crystal & space group & case & theory & remark & result & measured \\
\hline
Na$_{2}$LiFeH$_{6}$ & P-3m1 & - & PBEsol & - & mass density 1.786 g/cm3; average distance from each atom to its closest neighbor 1.783 Å; unit cell dimension a 5.057 Å; length of lattice vector c 4.819 Å; mean distance d$_{avg}$ of the 6 nearest atoms from the Fe site 1.590 Å & - \\
MoTe$_{2}$ & P-6m2 & at 2 GPa & r²SCAN+rVV10 & - & CBM effective mass 0.49 m0 & - \\
Mo3Cr2C2N3 & I4mm & - & r2SCAN & doubtful & density of states within about 0.2 eV of the Fermi energy 0.410 states/eV per atom; near-E$_{F}$ spin polarization -0.51 %; largest single-site spin moment (m$_{max}$) 2.763 Bohr magnetons & - \\
SrIr$_{4}$P$_{3}$ & P4/mmm & - & MS-PBEl & - & V/N 16.9 A^3/atom & - \\
MoAu$_{2}$ & P6/mmm & - & r²SCAN+SOC & - & density of states within about 0.2 eV of the Fermi energy 0.810 states/eV per atom; largest single-site spin moment (m$_{max}$) 0.797 Bohr magnetons; magnitude of the largest atomic orbital magnetic moment 0.030 Bohr magnetons & - \\
CuO & Fm-3m & - & LDA & - & second-order elastic constant C$_{44}$ 55.16 GPa; Hill-averaged Poisson ratio 0.382; polycrystalline longitudinal sound velocity 6.494 km s⁻¹; transverse sound velocity v$_{t}$ of the polycrystalline aggregate 2.839 km s⁻¹; Debye characteristic temperature from elastic data 462.1 K & CuO (C2/c): Poisson's ratio 0.31 (polycrystal, measured elastic data extrapolated to full density), Debye temperature 390 K (calorimetric, low-temperature heat capacity) \\
PbMg$_{2}$ZnSe$_{4}$ & Pm & - & r²SCAN50 & - & theoretical lowest direct bandgap 4.568 eV & - \\
MoMn$_{3}$Pd$_{12}$ & P4/mmm & - & SevenNet-0 (machine-learned potential) & - & incompressibility 125 GPa & - \\
Pd5Ag & C2/m & +1% biaxial strain in the (001) plane & EAM (force field) & - & strain-induced change in total energy 2.282 meV atom⁻¹; average in-plane normal stress (+ tensile, − compressive) 2.354 GPa & - \\
In4BiAs2Sb & C2 & - & MACE-MPA-0 (machine-learned potential) & - & heat of formation -0.12 eV per atom & - \\
MnFe3Pd3Ni & Pmm2 & +0.8% biaxial strain in the (001) plane & r2SCAN & - & unit cell dimension a 2.745 Å; lattice parameter b 3.668 Å; length of lattice vector c 10.77 Å; mass density 9.195 g/cm3; average distance from each atom to its closest neighbor 2.617 Å; shortest center-to-vertex distance in the Ni coordination polyhedron 2.579 Å & - \\
Hf4InGe & Cmmm & - & PET-MAD-S 1.6 (machine-learned potential) & without LO-TO splitting & ω$_{max}$(Γ) 186 cm^-1 & - \\